Simulation summary

Calculations on ZnO (zinc oxide) in F-43m, #216 with PET-OMat-S (machine-learned potential) yield an energy relative to the wurtzite structure of 4.99 meV/atom.
With PBE0@PBE, we obtain for F1 I3 K4 in Pm-3m, #221 a computed band gap of 6.0 eV.
Calculations on marcasite-type ruthenium diarsenide with PBEsol yield a lattice constant a of 5.437 Å, a lattice constant b of 6.177 Å, a lattice constant c of 2.969 Å, a density of 8.357 g/cm³, a mean distance to the nearest neighbour of 2.437 Å and a shortest distance from As to its first shell of neighbours of 2.437 Å. As measured, it has a = 5.41, b = 6.17 Å (on the paper's own axes) and a density of 8.364 g/cm³ (loellingite, 298 K).
With optB86b-vdW, we obtain for Ge2 Si1 in I41/amd, #141 ((001) biaxial strain, ε = +1%) an energy relative to the unstrained cell of 1.815 meV/atom and a mean in-plane stress, positive in tension of 1.273 GPa.